We ran HSE06+D3(BJ) on SbS2 in C2/m (remark: without LO-TO splitting) and found that its top optical phonon is 516 cm-1. We ran LDA (VWN) on ZnPtHfMg in F-43m ((001) biaxial strain, ε = +1.5%) and found that its density of states within about 0.2 eV of the Fermi level is 0.468 states/eV per atom and its mean Fermi velocity is 4.256 10⁵ m/s. We ran DD-RSH-CAM on TiSiC2 in R3m and found that its computed band gap is 2.00 eV. We ran r2SCAN on Zn3RhCa2 in R-3m and found that its resistivity from phonons at 300 K (in the basal plane) is 22.80 μΩ cm, its resistivity from phonons at 300 K (along c) is 39.87 μΩ cm, its electron-phonon coupling constant λ is 0.475 and its electrons' mean free path at 300 K is 5.397 nm. When CuC2N3 in Cmcm ((010) in-plane biaxial strain of +2%, no out-of-plane cell relaxation) is calculated with LDA (remark: doubtful: it relaxed to a cell whose proportions differ from the given one's by over 8%), the energy relative to the unstrained cell is 2.084 meV/atom and the mean in-plane stress, positive in tension is 1.473 GPa. When SrCuO2 in Cmcm (+1.2% shear strain between [010] and [001]) is calculated with r2SCAN, the mean distance to the nearest neighbour is 2.035 Å, the shortest distance from Sr to its first shell of neighbours is 2.482 Å and the longest distance from Sr to its first shell of neighbours is 2.675 Å. We ran r2SCAN+D3(BJ)-ATM on CdCa3O4 in Cmmm and found that its energy of formation is -2.79 eV/atom. When Cd4S3Se in I4/mmm ([100] axis strained uniaxially by -1%) is calculated with HSE06, the volume is 20.9 Å³/atom. When ZnCaO2 in R-3m is calculated with PBEsol, the lowest optical phonon at the zone centre (negative if imaginary) is 133.6 cm⁻¹. We ran HSE12s on Al5C3N in P63mc ((10-10) biaxial strain, ε = +3%) and found that its computed band gap is 1.27 eV. In experiments on unstrained Al5C3N (alloy, P63/mmc), the band gap is 2.2 eV. We ran PET-MAD-S 1.6 (machine-learned potential) on AgBSe2 in Cc and found that its energy of formation is -0.14 eV/atom. We ran r2SCAN on Ge3Si11 in I-4m2 and found that its density is 3.027 g/cm³, its mean distance to the nearest neighbour is 2.368 Å, its lattice constant a is 3.880 Å, its lattice constant c is 38.39 Å and its mean distance from the Ge site to its 4 nearest neighbours is 2.393 Å. When GaGeO3 in P-31m is calculated with PBEsol (remark: without LO-TO splitting), the top optical phonon is 717 cm-1. We ran LDA (VWN) on ZrGeO4 in Cmmm and found that its mean electron mass is 0.37 m_e. We ran PBEsol on Zn3PbSSe3 in P3m1 (remark: doubtful) and found that its mean electronic relative permittivity is 8.078 and its long-wavelength refractive index (mean over directions) is 2.842. When CuBaBSe3 in C2/m (P = 4 GPa) is calculated with PBEsol, the volume is 21.2 Å³/atom.